rigid-ion Morse (force field) run on CaZn2O3 [Immm] finished: G_VRH = 60.74 GPa, Hill-averaged Young's modulus = 159.2 GPa, Poisson's ratio (Voigt–Reuss–Hill average) = 0.310, longitudinal wave velocity of the polycrystalline aggregate = 6.365 km s⁻¹, polycrystalline transverse sound velocity = 3.339 km s⁻¹, elastic Debye temperature θ_D = 498.2 K
MS-PBEl run on Co2PdGeSi2 [P4/mmm], at p = 12 GPa finished: electronic DOS in a window of about ±0.2 eV centered on the Fermi energy = 0.360 states/eV per atom, spin polarization near the Fermi level = -11.19 %, largest local magnetic moment (spin contribution) = 0.695 Bohr magnetons
DFT-PBEsol run on ZnAl4As4S [R3m], -3.6% biaxial strain in the (0001) plane, other dimensions held finished: average electron effective mass = 0.32 m₀
DSH run on CsGdSe2 [P63/mmc], in the CsGdS2 lattice finished: largest local magnetic moment (spin contribution) = 6.958 Bohr magnetons
r2SCAN+D3(BJ) run on Kr [Fm-3m], at p = 8 GPa finished: volume per atom = 28.5 Å3/atom
TASK run on orthorhombic FeSi2, +3% (100) biaxial strain finished: calculated band gap = 1.03 eV [expt.: unstrained FeSi2 (β, Cmce): band gap = 0.86 eV (77 K, indirect, optical measurements)]
DFT-PBEsol run on Ca3V2O6 [R-3c] (remark: doubtful) finished: formation energy per atom = -2.76 eV/atom
PET-MAD-S 1.6 (machine-learned potential) run on AlB4N3As2 [R3m] (remark: without LO-TO splitting) finished: ω_max(Γ) = 1069 cm^-1
PET-OMat-S (machine-learned potential) run on ZrRuCoAl [F-43m] finished: incompressibility = 178 GPa
DFT-PBEsol run on NbTaAl [P63/mmc] finished: C33 = 383.4 GPa, C44 = 50.45 GPa, Poisson's ratio (Voigt–Reuss–Hill average) = 0.333, longitudinal wave velocity of the polycrystalline aggregate = 5.178 km s⁻¹, polycrystalline transverse sound velocity = 2.591 km s⁻¹, elastic Debye temperature θ_D = 338.1 K
DD-r2SCANH run on AgCNTe [Pnnm] finished: photon energy at which the absorption coefficient reaches 10 μm⁻¹ = 3.656 eV, reflectance R at λ = 589 nm = 12.55 %, index of refraction at 589 nm = 2.098, optical extinction coefficient at a wavelength of 589 nm = 0.000, index of refraction at 193 nm = 1.998, optical extinction coefficient at a wavelength of 193 nm = 1.391
DFT-HSE06 run on Ti6CuP2 [P-62m] finished: C33 = 233.7 GPa, C44 = 111.1 GPa, Poisson's ratio (Voigt–Reuss–Hill average) = 0.245, longitudinal wave velocity of the polycrystalline aggregate = 7.565 km s⁻¹, polycrystalline transverse sound velocity = 4.397 km s⁻¹, elastic Debye temperature θ_D = 591.9 K
PET-OMat-S (machine-learned potential) run on Sr2AuZn [P21/m] finished: G_VRH = 13.21 GPa, Hill-averaged Young's modulus = 34.39 GPa, Poisson's ratio (Voigt–Reuss–Hill average) = 0.301, longitudinal wave velocity of the polycrystalline aggregate = 2.819 km s⁻¹, polycrystalline transverse sound velocity = 1.503 km s⁻¹, elastic Debye temperature θ_D = 159.0 K
DFT-r2SCAN run on Zr3TaC2N2 [R-3m], +2% (0001) biaxial strain finished: volume per atom = 12.4 Å3/atom
MVS run on Hf3Rh5 [Pbam] finished: electronic DOS in a window of about ±0.4 eV centered on the Fermi energy = 0.408 states/eV per atom
PET-MAD-S 1.6+D3(BJ) (machine-learned potential) run on orthorhombic CHN [Imm2] finished: formation energy per atom = 0.31 eV/atom
DFT-r2SCAN run on BaPdCuGa [R3m] finished: formation energy per atom = -0.48 eV/atom
GAM run on CoNiAl2 [P4/mmm] finished: formation energy per atom = -0.57 eV/atom
DFT-HSE06 run on GeSe3 [P21/m], +1.6% (001) biaxial strain finished: calculated minimum direct band gap = 0.593 eV
DFT-HSE06 run on ordered In0.125Ga0.125Al0.75Sb [Cm] finished: length of lattice vector a = 29.82 Å, lattice parameter b = 4.382 Å, c lattice constant = 7.587 Å, calculated density = 4.574 g/cc, average distance from each atom to its closest neighbor = 2.675 Å, lattice angle β of the conventional cell = 104.7 °
r2SCAN+SOC run on Na2ThSb2 [P-3m1] finished: volume per atom = 31.7 Å3/atom
DFT-r2SCAN run on ordered Ba0.5Sr0.5Bi2O4 [Cm] (remark: doubtful) finished: hole eff. mass (directional harmonic avg.) = 1.879 m₀
DFT-PBEsol run on Ba2UMgS6 [Fm-3m] finished: hole eff. mass (directional harmonic avg.) = 0.626 m₀, G_VRH = 28.50 GPa, Hill-averaged Young's modulus = 73.97 GPa, C11 = 116.0 GPa, C12 = 33.52 GPa
PBEsol+SOC run on Ni7AuIn4 [P-6m2] finished: electronic DOS in a window of about ±0.4 eV centered on the Fermi energy = 0.767 states/eV per atom
DFT-r2SCAN run on V5Ni [P63/mmc], under +5.4% shear between [1-100] and [0001] finished: average distance from each atom to its closest neighbor = 2.466 Å, minimum first-shell coordination distance d_min of V = 2.320 Å, maximum distance from V to its first-shell neighbors = 3.101 Å
DFT-PBEsol run on Hf2Ni4ZnGa [P-3m1] finished: volume per atom = 13.8 Å3/atom
r2SCAN+rVV10 run on C10H14O4Pt [P-1], at 1.5 GPa finished: volume per atom = 8.3 Å3/atom [expt.: C10H14O4Pt (P-1) at ambient pressure: volume = 9.54 Å³/atom (200 K, diffraction)]
DFT (LDA) run on ordered Mo0.75W0.25Te2 [Imm2], -1.6% strain applied along the [100] axis finished: energy relative to the unstrained structure = 2.723 meV per atom, uniaxial normal stress (compression negative) = -2.267 GPa
DFT-r2SCAN run on Ru3CoPtNi [P4mm] (remark: doubtful: it includes the strain energy of another functional's geometry) finished: formation energy per atom = 0.17 eV/atom
PET-OMAD-S (machine-learned potential) run on Nb2SiC [P63/mmc] (remark: without LO-TO splitting) finished: ω_max(Γ) = 612 cm^-1
TM run on PbSn4S5 [R-3m] finished: volume per atom = 24.3 Å3/atom
DFT-HSE06 run on MgHgMn2Te4 [R3m] (remark: not the ground state) finished: formation energy per atom = -0.68 eV/atom